Task: estimate the PBE0 result for Ta2NbPO10 (Pmm2) (on the lattice of Ta2NbVO10).
Answer: theoretical minimum direct band gap 2.895 eV

Q: What does PW91 give for Sr₃PbF₈ (Cmmm) (at the lattice parameters of Ca₃PbF₈)?
A: The theoretical minimum direct band gap is 5.268 eV.

Q: What does HSE03 give for O3-NaScO₂ (R3̄m)?
A: The theoretical minimum direct band gap is 6.277 eV.

Task: estimate the PBE0@PBE result for 3C-SiC (F-43m).
Answer: theoretical minimum direct band gap 6.418 eV
When it is measured, the smallest direct gap is 5.8 eV (3C, X5v-X1c critical point transition, assigned with band calculation, reflectivity).

Task: estimate the MS2 result for half-Heusler LiMgAs (+1.5% [001] uniaxial strain).
Answer: theoretical minimum direct band gap 2.286 eV

Task: estimate the r²SCAN0 result for SnGeS₂ (Cm) (under biaxial strain of +1.5% in the (001) plane, other dimensions fixed) (remark: doubtful: the gap is so narrow that the bands may be crossed or inverted).
Answer: theoretical minimum direct band gap 0.124 eV

Q: What does DFT-PBEsol give for Hf₂ZrGeO₈ (Amm2)?
A: The theoretical minimum direct band gap is 2.661 eV.

Task: estimate the PBE+D2 result for TiSi₂O₆ (C222) (pressure: 6 GPa).
Answer: theoretical minimum direct band gap 4.416 eV

Q: What does GW (G₀W₀@PBE) give for KLiAu₂S₂ (Amm2) (biaxially strained by +0.8% in the (001) plane)?
A: The theoretical minimum direct band gap is 3.126 eV.

Task: estimate the HSE06@PBE result for α-cristobalite silica (P4₁2₁2).
Answer: theoretical minimum direct band gap 7.527 eV
When SiO2 (P42/mnm) is measured, the optical gap is 8.75 eV (single crystal, 290 K, optical absorption threshold).

Task: estimate the PBE0@PBE result for Ga₄NP₃ (P4̄m2) (+4.5% shear, axes [100] and [001]).
Answer: theoretical minimum direct band gap 1.858 eV

Q: What does DFT-PBEsol give for a two-dimensional structure of Pt₃TeSSe₄?
A: The theoretical minimum direct band gap is 1.116 eV.